Simulation summary

BaMnN3 (space group Cmcm); MS-PBEl (remark: doubtful: the average over energy may be far from the value at the Fermi level itself, and can even change the other way); density of states within about 0.2 eV of the Fermi level 0.418 states/eV per atom
MgCdPb2P4 (space group I-4); PET-OMat-S+D3(BJ) (machine-learned potential); shear modulus (Hill average) 20.62 GPa; Young's modulus (Hill average) 54.77 GPa; elastic constant C11 68.14 GPa; elastic constant C12 45.55 GPa; elastic constant C13 44.95 GPa; elastic constant C33 70.24 GPa
Cu4MnSe4 (space group I-42m), at a pressure of 16 GPa; LDA; net moment 0.33 μB per atom
W3Ge4 (space group I4/mmm); PBEsol; volume 15.0 Å³ per atom
FePd5 (space group P-62m); PBEsol; spin polarisation near the Fermi level -42.84 %; shear modulus (Hill average) 64.20 GPa; Young's modulus (Hill average) 174.1 GPa; elastic constant C11 297.5 GPa; elastic constant C12 163.3 GPa; elastic constant C13 140.2 GPa
AgInTe2 (space group I-42d); r²SCAN; lattice constant a 6.519 Å; lattice constant c 12.84 Å; density 5.819 g/cm³; mean distance to the nearest neighbour 2.803 Å; mean distance from Te to its 4 nearest neighbours 2.808 Å [observed: a = 6.419, c = 12.58 Å, density 6.05 g/cm³ (chalcopyrite, 298 K)]
Ga3AlN3As (space group Pm), biaxially strained by +2.4% in the (001) plane; PBEsol; density of states within about 0.2 eV of the Fermi level 0.053 states/eV per atom; energy relative to the unstrained cell 12.40 meV/atom; mean in-plane stress, positive in tension 6.010 GPa
NiSb2 (space group Pnnm); TM; density of states within about 0.2 eV of the Fermi level 0.409 states/eV per atom
ThOsH6 (space group R-3m), +1% biaxial strain in the (10-10) plane; PBEsol; static permittivity 45.2
YHf2Al6 (space group P6/mmm); MACE-MPA-0 (machine-learned potential); shear modulus (Hill average) 75.38 GPa; Young's modulus (Hill average) 180.5 GPa; elastic constant C11 191.3 GPa; elastic constant C12 41.41 GPa; elastic constant C13 68.00 GPa; elastic constant C33 158.2 GPa
Zr4Al5B3 (space group P-6m2); HSE12s; density of states within about 0.4 eV of the Fermi level 0.124 states/eV per atom; highest zone-centre vibration of the computed cell 631.3 cm⁻¹
Hf2TiRh (space group P4/mmm); r²SCAN; volume 18.2 Å³ per atom
Pb7S2SeTe4 (space group R3m); LDA; theoretical smallest direct gap 0.340 eV
K2CaCl4 (space group C2/m), under biaxial strain of +2% in the (010) plane, other dimensions fixed; HSEsol; theoretical band gap 6.22 eV
MnMo2Al3 (space group Cmmm); PBEsol+DMFT (remark: not the ground state); largest lasting moment of a d shell in the paramagnet 2.535 μB; largest instantaneous moment of a d shell 2.990 μB
HfTi5C6 (space group P-3m1); HSE06; density of states within about 0.4 eV of the Fermi level 0.103 states/eV per atom
Cs4AuI2Cl (space group P2/m); SevenNet-l3i5+D3(BJ) (machine-learned potential); volume 49.7 Å³ per atom
MgZn3S4 (space group P-43m); LDA (VWN); theoretical smallest direct gap 2.142 eV [observed: Zn0.75Mg0.25S (alloy, P63mc): band gap 3.95 eV (film, 300 K, optical transmission)]
L12 TiPd3 (space group Pm-3m); HSE06; density of states within about 0.4 eV of the Fermi level 0.547 states/eV per atom; highest zone-centre vibration of the computed cell 255.0 cm⁻¹
CuAlTe2 (space group I-42d); r²SCAN; volume 27.4 Å³ per atom
CuZn2Si (space group Pmm2), at the lattice parameters of CuZn2Al; LDA; density of states within about 0.2 eV of the Fermi level 0.331 states/eV per atom
CaEu3Sn8 (space group P-3m1); HISS (remark: doubtful: it relaxed to a cell whose proportions differ from the given one's by over 8%); theoretical band gap 0.00 eV
LaLu3O6 (space group Pmn21), -1% biaxial strain in the (100) plane; HSE06; theoretical band gap 3.92 eV
Mg2Si (space group Fm-3m); HSE06; theoretical band gap 0.57 eV [observed: band gap 0.77 eV (antifluorite, 0 K, indirect)]